We ran HSE06 on monoclinic ordered Hf0.5Ti0.5O2 [P2_1/m] and found that its theoretical band gap is 5.20 eV. In experiments on Hf0.5Ti0.5O2 (orthorhombic, Pbcn), the optical gap is 3.42 eV (film, annealed, indirect allowed transition, XPS Hf:Ti 0.38:0.62, optical absorption). When a S_N center in hexagonal NbZrN2 [P-6m2] (1 out of 18) is calculated with PBEsol, the substitution energy is 2.71 eV. We ran PBE on a neutral Te vacancy (site 2 of 3) in SnGe3Te4 [Cm] (24-atom cell, from the pure elements) and found that its defect formation energy is 1.85 eV. We ran PBE on SnSi7 [P-43m] and found that its shear modulus (Hill average) is 53.41 GPa, its Young's modulus (Hill average) is 130.6 GPa and its energy of mixing from Si and Sn in the Fd-3m structure is 80.74 meV/atom. When an ultrathin sheet of orthorhombic ordered W0.5Mo0.5S2 [Pmma] (2-layer) is calculated with HSE06, the theoretical smallest direct gap is 2.223 eV. Experimentally, bulk W0.5Mo0.5S2 (alloy, P63/mmc) has a smallest direct gap of 1.86 eV (300 K, A exciton transition energy, exciton binding not added). When an ultrathin sheet of 2H-WTe2 (2-layer) is calculated with HSE06, the theoretical band gap is 1.43 eV. Measurements on WTe2 (Pmn21) find a band gap of 0.07 eV (nanostructure, 1 layer, micro-focus laser ARPES at 30-40 K). When the rhombohedral In2CS(11-20) surface [R3m] (film thickness 5.7 Å) is calculated with LDA, the ionization energy is 4.94 eV. We ran PW91 on orthorhombic ordered Hf0.5Ti0.5Si2 [F222] and found that its density of states within about 0.2 eV of the Fermi level is 0.347 states/eV per atom. When the trigonal SnO2(0001) surface [P3_221] (film thickness 10.4 Å) is calculated with PBEsol, the mean distance to the nearest neighbour is 1.939 Å, the distance between the film's outermost nuclei is 8.163 Å and the shortest distance between two atoms is 1.916 Å. We ran PBEsol on C substituting for N in Ge3N4 [I-43d] (1 in 16) and found that its substitution energy is 2.46 eV. We ran PBEsol on a neutral In-on-Al antisite (site 4 of 6) in InAl6P7 [Cm] (42-atom cell) and found that its mean outward shift of the defect site's first shell of neighbours is 0.135 Å and its largest shift of a host atom is 0.144 Å. When the monoclinic AuCuAl2(100) surface [P2_1/m] (film thickness 18.6 Å) is calculated with PBEsol, the density of states within about 0.2 eV of the Fermi level is 0.250 states/eV per atom. When YLuO3 [P63/mmc] is calculated with HSE06@PBE, the theoretical smallest direct gap is 5.093 eV. When an ultrathin sheet of rhombohedral Bi2Te3 [R-3m] (2-layer) is calculated with optB86b-vdW, the electron affinity is 4.58 eV. Experiment gives Bi2Te3 (R-3m) an electron affinity of 5.2 eV. When alpha-NiS is calculated with PBE, the energy of formation is -0.28 eV/atom. In experiments on it, the formation enthalpy is -92.8 kJ/mol (NiAs type, 298 K). We ran SevenNet-l3i5 (machine-learned potential) on the trigonal In3AsSb2(11-20) surface [P3m1] (film thickness 6.8 Å) and found that its surface energy is 0.32 J/m2. When cubic CoP3 [Im-3] is calculated with PBE (remark: doubtful), the density of states within about 0.4 eV of the Fermi level is 0.045 states/eV per atom. We ran PBEsol on the MnP-type PtGe(100) surface (film thickness 5.7 Å) and found that its work function is 4.98 eV. When the monoclinic Fe4Co(100) surface [C2/m] (film thickness 3.5 Å) is calculated with PBEsol (remark: doubtful), the mean distance to the nearest neighbour is 2.276 Å, the distance between the film's outermost nuclei is 2.509 Å and the shortest distance between two atoms is 2.253 Å. We ran PBEsol on a Ga_Te^{0} center in a sheet of Ga4TeSeS2 (32 atoms/cell) (remark: doubtful) and found that its work function is 5.21 eV. When CdHg4S5 [R3m] is calculated with PBEsol, the lattice constant a is 4.150 Å, the lattice constant c is 50.74 Å, the density is 7.077 g/cm³, the mean distance to the nearest neighbour is 2.538 Å and the shortest distance between two atoms is 2.527 Å. We ran PBE+D4 on monoclinic Cd4Zn2SeSTe4 [C2] and found that its hole mass (harmonic mean over directions) is 0.151 m_e. We ran WC on the (001) surface of HfZrO4 [P21] (10.4 Å film) (remark: doubtful: it includes the strain energy of another functional's geometry) and found that its surface energy is 2.36 J/m2. We ran SevenNet-l3i5 (machine-learned potential) on CsRbS3 [Cmc21] and found that its energy of formation is -0.83 eV/atom.